Calculated properties

formula; space group; case; theory; remark; mean atomic volume [Å³ per atom]; measured
S₃Sb₃ScTe₃; Pm; -; rev-vdW-DF2; -; 28.6; -
Al₄CuIr₃; I4/mmm; I4/mmm configuration, 50% heteroatomic pairs; SevenNet-l3i5 (machine-learned potential); -; 13.7; -
CuO₄Sn₃; P4mm; under biaxial strain of +1% in the (001) plane; r2SCAN+rVV10; -; 16.4; -
AgCuGa₄Ni₆; I4/mmm; under biaxial strain of +2% in the (100) plane; DFT (PBEsol); -; 12.2; -
Fe₅SiSn₂; Cmmm; -; PET-OMat-S (machine-learned potential); not the ground state; 13.4; -
Nb₃Ta₂Ti₂; R3̄m; -; DFT (PBEsol); -; 17.2; -
BFe₃; I4̄2m; under biaxial strain of -1.5% in the (001) plane; DFT (PBEsol); -; 9.0; -
Cl₃Ga; P1̄; -; HSE06+D3; -; 30.9; Cl3Ga (C2/m): volume = 29.31 Å³/atom (diffraction)
Cu3AgTiTe4; I222; -; DFT (r2SCAN); -; 24.9; -
I₃Mn; P6₃/mcm; -; r2SCAN+rVV10; -; 34.7; -
ClGaS; P3m1; -; r2SCAN+D3(BJ); -; 23.3; -
Fe3Si; Fm-3m; -; HSEsol; -; 11.4; volume = 11.24 Å³/atom (diffraction)
EuHO; R3̄m; -; SevenNet-l3i5 (machine-learned potential); -; 14.4; -
CHf₂; P3̄m1; -; hybrid DFT (HSE06); -; 16.6; -
CuI₆Ir; C2/m; -; rev-vdW-DF2; -; 32.0; -
CoMn₅Ni; R3m; -; DFT (r2SCAN); -; 10.4; -
wurtzite AsIn; P6₃mc; uniaxial [0001] strain of +3%; rMS-RPBEl; -; 29.7; unstrained AsIn (F-43m): volume = 27.79 Å³/atom (diffraction)
NiSe₂; P3̄m1; -; r2SCAN+D3(BJ); -; 17.8; NiSe2 (Pa-3): volume = 17.67 Å³/atom (diffraction)
Ni₁₃Pd₃; P6̄m2; pressure: 2.5 GPa; DFT (r2SCAN); -; 11.4; -
BaLaAl2O6; P4/mmm; -; PET-OMat-S (machine-learned potential); -; 11.7; -
AuHg₄; I4/m; -; BEEF-vdW; -; 28.9; -
LaY2Co4Ga2; C2/m; -; SevenNet-l3i5 (machine-learned potential); -; 18.3; -
Be₂Mg₂S₇Zn₃; Cm; -; DFT (r2SCAN); -; 18.8; -
CaIr₃RhSr; R3̄m; R3̄m configuration, 25% heteroatomic pairs; DFT (PBEsol); -; 18.0; -
Co₆HfNbSi₆Ti; Fmm2; -; DFT (r2SCAN); -; 12.7; -
Zn3SeTe2; C222; +0.75% biaxial strain in the (001) plane; MACE-MPA-0 (machine-learned potential); -; 25.1; -
Au2Cu3NiIn2; Amm2; -; DFT (r2SCAN); -; 15.3; -
BaS; P6₃/mmc; -; r2SCANh; -; 32.5; BaS (Fm-3m): volume = 32.58 Å³/atom (diffraction)
Cs₂HgNa₂Sb₂; R3̄m; -; DFT (r2SCAN); -; 45.1; -
Cd5Hg3Se6Te2; R3m; +1.5% uniaxial strain along [1-100]; HISS; -; 30.2; -
La₂MgO₄; Cmce; -; SevenNet-0+D3(BJ) (machine-learned potential); -; 13.7; -
AgCd2GaO4; Aem2; -; DFT (PBEsol); -; 14.8; -